Simulation summary

formula & space group & case & method & remark & result & measured \\
\hline
V3RhSi2Ge & Pnma & - & DFT-PBE & - & largest spin moment on one atom 0.000 μB & - \\
GeSi2C2 & R3m & - & GFN1-xTB (tight binding) & doubtful: it relaxed to a cell whose proportions differ from the given one's by over 8%; without LO-TO splitting & highest zone-center phonon frequency 1171 cm-1 & - \\
ordered Sn0.5Si0.5O2 & Cmmm & +1% strain along the [001] axis, no transverse cell relaxation & rigid-ion Morse (force field) & - & energy relative to the unstrained cell 1.378 meV/atom; uniaxial stress, positive in tension 4.327 GPa & - \\
ordered Al0.5Ga0.5 & P4/mmm & 6 GPa & rVV10 & - & mean Fermi velocity 14.91 10⁵ m/s & - \\
Th2Ag & I4/mcm & - & PET-OMat-S (machine-learned potential) & - & volume 28.3 Å³/atom & volume = 28.06 Å³/atom (diffraction) \\
AuTlI4 & P21/c & (001) biaxial strain, ε∥ = +1.5%, ε⊥ = 0 & rev-vdW-DF2 & - & mean distance to the nearest neighbour 2.813 Å; shortest distance from I to its first shell of neighbours 2.667 Å; longest distance from I to its first shell of neighbours 2.697 Å & - \\
InAs & - & +3% (110) biaxial strain & AM05 & - & volume 30.2 Å³/atom & unstrained InAs (F-43m): volume = 27.79 Å³/atom (diffraction) \\
ordered WS0.25Se1.75 & P3m1 & +0.8% (0001) biaxial strain & DFT (LDA) & - & hole mass (harmonic mean over directions) 1.006 m_e & - \\
CdZn3S2Se2 & P3m1 & -3.6% biaxial strain in the (0001) plane, other dimensions held & DFT-PBE & - & hole mass (harmonic mean over directions) 0.344 m_e; energy relative to the unstrained cell 28.06 meV/atom; mean in-plane stress, positive in tension -5.551 GPa & - \\
Mn2CuZn & P4/mmm & - & LDA (VWN) & not the ground state & net magnetic moment 1.63 μB/atom & - \\
WMo3S6Te2 & Imm2 & +1.5% biaxial strain in the (010) plane & rev-vdW-DF2 & doubtful: the gap is so narrow that the bands may be inverted & hole mass (harmonic mean over directions) 2.293 m_e & - \\
Rb2NaNiF6 & Fm-3m & - & DFT-r2SCAN & - & largest spin moment on one atom 1.010 μB & - \\